First-principles data

## chalcopyrite AgGaS2 (space group I-42d), -3% biaxial strain in the (001) plane
DFT (PBEsol) results
remark: doubtful
average high-frequency dielectric constant: 7.752
mean long-wavelength refractive index: 2.784
experiment: unstrained AgGaS2 (I-42d): electronic permittivity = 5.7 (optical reflectivity); unstrained AgGaS2 (chalcopyrite, I-42d): refractive index = 2.4 (mid-infrared)

## GaAsO₄ (space group C222₁)
r2SCAN+D3(BJ)-ATM results
average high-frequency dielectric constant: 2.801
mean long-wavelength refractive index: 1.674

## In₂SnTe₅ (space group P1)
DFT (PBEsol) results
remark: doubtful
average high-frequency dielectric constant: 16.40
mean long-wavelength refractive index: 4.049

## Rb₂SnBrCl₃I₂ (space group Fmm2)
DFT (PBEsol) results
remark: doubtful
average high-frequency dielectric constant: 3.642
mean long-wavelength refractive index: 1.909

## InAlS2 (space group C2/c)
DFT (PBEsol) results
remark: doubtful
average high-frequency dielectric constant: 10.08
mean long-wavelength refractive index: 3.175

## MgCuVO4 (space group Cmcm)
DFT (PBEsol) results
average high-frequency dielectric constant: 5.840
mean long-wavelength refractive index: 2.417

## Ac₂PH₂Br (space group P3̄m1)
r2SCAN+D3(BJ)-ATM results
average high-frequency dielectric constant: 6.499
mean long-wavelength refractive index: 2.549

## BeZn₃Se₃Te (space group R3m)
r2SCAN+D3(BJ)-ATM results
average high-frequency dielectric constant: 6.590
mean long-wavelength refractive index: 2.567

## Ag5BrI4 (space group I4/mmm), +1% biaxial strain in the (110) plane
DFT (PBEsol) results
average high-frequency dielectric constant: 7.833
mean long-wavelength refractive index: 2.799

## K₂InGaH₄ (space group Amm2)
SG4 results
remark: doubtful
average high-frequency dielectric constant: 6.691
mean long-wavelength refractive index: 2.587

## SrPbBr₄ (space group P4/mmm)
DFT (PBEsol) results
remark: doubtful
average high-frequency dielectric constant: 4.563
mean long-wavelength refractive index: 2.136
ne − no: -0.048

## Al₃AsSb₂ (space group P4̄m2)
DFT (PBEsol) results
remark: doubtful
average high-frequency dielectric constant: 11.44
κl,avg (300 K): 25.23 W/m-K
κL (⊥ c, 300 K): 28.25 W/m-K
c-axis phonon thermal conductivity κph at T = 300 K: 19.19 W/m-K
Tr(κL)/3 at 300 K with zero isotopic mass variance: 25.61 W/m-K
mean long-wavelength refractive index: 3.382

## CsKAg₂Te₂ (space group P3̄m1)
r2SCAN meta-GGA results
remark: doubtful
average high-frequency dielectric constant: 6.463
mean long-wavelength refractive index: 2.542

## NaTlZnS₂ (space group C2/m), on the lattice of NaTlCdS2
DFT (PBEsol) results
remark: doubtful
average high-frequency dielectric constant: 6.147
mean long-wavelength refractive index: 2.479

## InCdBiBr5Cl (space group P1)
DFT (PBEsol) results
average high-frequency dielectric constant: 4.827
mean long-wavelength refractive index: 2.197

## RbTlHgS₂ (space group P2/c)
r2SCAN meta-GGA results
average high-frequency dielectric constant: 4.618
mean long-wavelength refractive index: 2.149